Calculated properties

[optB88-vdW] CuAlTe₂ (space group R3m, rhombohedral): atomic volume = 28 Å³/atom
[DFT (r2SCAN)] La₃Ru₂Ge₃ (space group C2/m, monoclinic), -1% biaxial strain in the (010) plane: atomic volume = 23 Å³/atom
[GFN1-xTB (tight binding)] anti-CdI2-type Ti₂O: atomic volume = 13 Å³/atom
[MS-PBEl] HfZr7C4N (space group R3m): atomic volume = 16 Å³/atom
[DFT (PBEsol)] Cd₂SiGeP₃Bi (space group P1, triclinic): atomic volume = 24 Å³/atom
[DFT (PBEsol)] Ti₂HfVN₄ (space group R3m, rhombohedral): atomic volume = 10 Å³/atom
[r2SCAN+D3(BJ)] C₃F₆ (space group P1̄, triclinic), at 1 GPa: atomic volume = 11 Å³/atom
[PET-OMat-S (machine-learned potential)] Ti2RuNi2Pt5 (space group P4/mmm): atomic volume = 14 Å³/atom
[DFT (PBEsol)] ScHOSe (space group P21/m): atomic volume = 14 Å³/atom
[DFT (r2SCAN)] Cr₃Al₂B₂ (space group Cmmm, orthorhombic) (remark: not the ground state): atomic volume = 11 Å³/atom
[vdW-DF-cx] CoNi₂Cu₂Al₅ (space group P4mm, tetragonal): atomic volume = 12 Å³/atom
[DFT (PBEsol)] BaTaRhO₆ (space group P312, trigonal): atomic volume = 15 Å³/atom
[vdW-DF-C09] tetragonal CaTiO₃ (space group I4/mcm, tetragonal): atomic volume = 11 Å³/atom; vs expt.: volume = 11.76 Å³/atom (298 K, diffraction)
[DFT (PBEsol)] TiCo₇ (space group Fm3̄m, cubic): atomic volume = 11 Å³/atom
[mBEEF] PtCuGaCd (space group F-43m): atomic volume = 15 Å³/atom
[hybrid DFT (HSE06)] BeCd₆Te₇ (space group R3, rhombohedral): atomic volume = 33 Å³/atom
[DFT (PBEsol)] Ti₅Cr₃C₂N₂ (space group C2, monoclinic): atomic volume = 11 Å³/atom
[DFT (PBEsol)] SnGe₃Se₃Te (space group Amm2, orthorhombic), -1% biaxial strain in the (100) plane: atomic volume = 24 Å³/atom
[MACE-MPA-0 (machine-learned potential)] Na2PtO3 (space group C2/m): atomic volume = 12 Å³/atom; vs expt.: Na2PtO3 (C2/c): volume = 11.23 Å³/atom (diffraction)
[PET-OMAD-S (machine-learned potential)] ZnRhSi2 (space group P4/nmm), +1.5% uniaxial strain along [010]: atomic volume = 14 Å³/atom
[WC] Hg2Zn4SeTe5 (space group P3m1): atomic volume = 29 Å³/atom
[hybrid DFT (HSE06)] wurtzite ZnTe (space group P63mc), +1% uniaxial strain along [11-20]: atomic volume = 29 Å³/atom; vs expt.: unstrained ZnTe (P63mc): volume = 27.59 Å³/atom (diffraction)
[DFT (PBEsol)] Ge7STe6 (space group R-3m): atomic volume = 25 Å³/atom
[DFT (PBEsol)] cubic SrMn₇O₁₂, -1% biaxial strain in the (001) plane: atomic volume = 10 Å³/atom
[DFT (PBEsol)] PuNi₃ (space group R3̄m, rhombohedral): atomic volume = 14 Å³/atom; vs expt.: volume = 14.64 Å³/atom (diffraction)
[DFT (PBEsol)] InGa₆N₇ (space group R3m, rhombohedral), -1% uniaxial strain along [1-100]: atomic volume = 12 Å³/atom
[hybrid DFT (HSE06)] CaFePdGe₂ (space group I4̄m2, tetragonal) (remark: not the ground state): atomic volume = 19 Å³/atom
[DFT (PBEsol)] NaLa₂TaO₆ (space group P2₁/c, monoclinic), -1.5% biaxial strain in the (001) plane: atomic volume = 14 Å³/atom
[SCAN+rVV10] TiTa6Nb2 (space group P-3m1): atomic volume = 17 Å³/atom
[DFT (PBEsol)] CaLaNi2Pb2 (space group P-3m1): atomic volume = 22 Å³/atom
[hybrid DFT (HSE06)] Zn₂SnGeN₄ (space group Pmn2₁, orthorhombic), +2.25% biaxial strain in the (010) plane: atomic volume = 13 Å³/atom
[PET-MAD-S 1.6 (machine-learned potential)] Ca2TeSe (space group P4/mmm): atomic volume = 27 Å³/atom